Calculated properties

Task: estimate the LDA result for rhombohedral FeCo (space group #166).
Answer: net spin moment 2.08 μB/atom
In experiments on FeCo (Pm-3m), the saturation moment per atom is 2.5 μB (0 K).

Task: estimate the PET-MAD-S 1.6 (machine-learned potential) result for orthorhombic GeSiO$_4$ (space group #65).
Answer: K$_0$ 267 GPa

Q: What does GGA-PBE give for trigonal CdHgBe$_2$Se$_4$ (space group #156)?
A: The average electron effective mass is 0.10 m0.

Task: estimate the PET-MAD-S 1.6 (machine-learned potential) result for hexagonal ScZn$_2$Te$_3$Cl (space group #187).
Answer: lowest zone-center optical phonon frequency (negative if imaginary) -100.1 cm⁻¹

Task: estimate the AM05 result for tetragonal TaSbO$_5$ (space group #107).
Answer: average electron effective mass 0.91 m0

Q: What does PBE+D3(BJ) give for ZnIn2S4 (space group P63mc)?
A: The unit-cell parameter a is 3.883 Å, the unit cell dimension c is 24.35 Å, the calculated density is 4.420 g/cm3, the average nearest-neighbor distance is 2.445 Å, the minimum distance from S to its nearest neighbors is 2.306 Å and the largest S–ligand distance in the first coordination shell is 2.712 Å.
In the lab, ZnIn2S4 (P63mc) shows a = 3.85, c = 24.68 Å (polytype IIb, 300 K). In the lab, ZnIn2S4 (layered hexagonal) shows a density of 4.38 g/cm³.

Task: estimate the GGA-PBEsol result for tetragonal zirconium titanate (ZrTiO$_4$) (space group #119) (+1% (001) biaxial strain).
Answer: unit-cell parameter a 3.926 Å, unit cell dimension c 10.01 Å, calculated density 4.370 g/cm3, average nearest-neighbor distance 1.983 Å, minimum distance from Ti to its nearest neighbors 1.957 Å and largest Ti–ligand distance in the first coordination shell 1.993 Å
Experimentally, unstrained ZrTiO4 (orthorhombic, Pbcn) has a density of 5.15 g/cm³ (theoretical density from unit cell).

Task: estimate the PET-OMat-S (machine-learned potential) result for rhombohedral In$_3$GaAs$_4$ (space group #160).
Answer: volume per atom 28.2 Å3/atom

Q: What does GGA-PBEsol give for PbSiGe2 (space group P3m1) (-3% biaxial strain in the (11-20) plane)?
A: The out-of-plane strain ε$_⊥$ for the (11$\bar{2}$0) orientation is 2.816 %.

Q: What does HSE06+D3(BJ) give for a sheet of GeAsSe (+1% biaxial strain in its plane)?
A: The calculated minimum vertical band gap is 2.752 eV.

Q: What does GW (G0W0@PBE) give for rhombohedral AgLaO$_2$ (space group #166)?
A: The calculated electronic band gap is 2.78 eV.

Task: estimate the GGA-PBEsol result for rhombohedral K$_4$ZnP$_2$ (space group #166) (+0.5% (0001) biaxial strain).
Answer: strain energy E$_s$ 0.212 meV atom⁻¹ and avg. in-plane stress (+ = tension) 0.202 GPa

Q: What does vdW-DF-cx give for triclinic InAl$_2$GaP$_3$Sb (space group #1)?
A: The calculated minimum vertical band gap is 0.722 eV.

Q: What does PBE+D3(BJ) give for monoclinic ZrPtSe$_4$ (space group #10)?
A: The unit-cell parameter a is 5.875 Å, the lattice parameter b is 3.753 Å, the unit cell dimension c is 6.029 Å, the calculated density is 7.534 g/cm3, the average nearest-neighbor distance is 2.583 Å and the β angle of the conventional unit cell is 93.05 °.

Q: What does PBE+U give for rhombohedral Cr$_3$Co$_2$ZnO$_8$ (space group #166)?
A: The ΔE$_f$ is -1.94 eV atom⁻¹.

Task: estimate the GGA-PBE result for rhombohedral GaAlNP (space group #160) (under an applied pressure of 10 GPa).
Answer: dilatation ΔV/V -8.052 %

Q: What does rev-vdW-DF2 give for rhombohedral PtSiCSn (space group #160)?
A: The unit-cell parameter a is 3.118 Å, the unit cell dimension c is 21.96 Å, the calculated density is 9.535 g/cm3, the average nearest-neighbor distance is 2.104 Å, the minimum distance from Sn to its nearest neighbors is 2.259 Å and the largest Sn–ligand distance in the first coordination shell is 2.259 Å.

Task: estimate the PBE+D3 result for MgCd2Se2Te (space group P3m1).
Answer: average electron effective mass 0.09 m0

Task: estimate the GGA-PBEsol result for cubic Cr$_4$C$_3$N (space group #221) (remark: not the ground state).
Answer: calculated density 6.462 g/cm3, average nearest-neighbor distance 2.024 Å, unit-cell parameter a 4.047 Å and mean bond length between the Cr site and its 6 nearest neighbours 2.024 Å

Q: What does GGA-PBE give for tetragonal PbAl$_2$TiO$_6$ (space group #121)?
A: The calculated electronic band gap is 0.85 eV.

Q: What does GGA-PBE give for alpha-quartz silicon dioxide?
A: The energy per atom referenced to the P6222 structure is -5.23 meV atom⁻¹.

Task: estimate the GGA-PBE result for Au2S3 (space group Fdd2).
Answer: calculated density 7.550 g/cm3, average nearest-neighbor distance 2.371 Å, unit-cell parameter a 11.71 Å, lattice parameter b 14.42 Å, unit cell dimension c 5.108 Å and mean first-shell distance at the S site 2.402 Å
Measurements on Au2S3 (amorphous) find a density of 8.75 g/cm³.

Task: estimate the PW91 result for cubic sodium arsenide (Na$_3$As) (space group #225).
Answer: volume per atom 23.1 Å3/atom
When Na3As (P63/mmc) is measured, the volume is 25.17 Å³/atom (diffraction).

Task: estimate the PBE+U result for tetragonal LiCoNbO$_4$ (space group #95).
Answer: net spin moment 0.00 μB/atom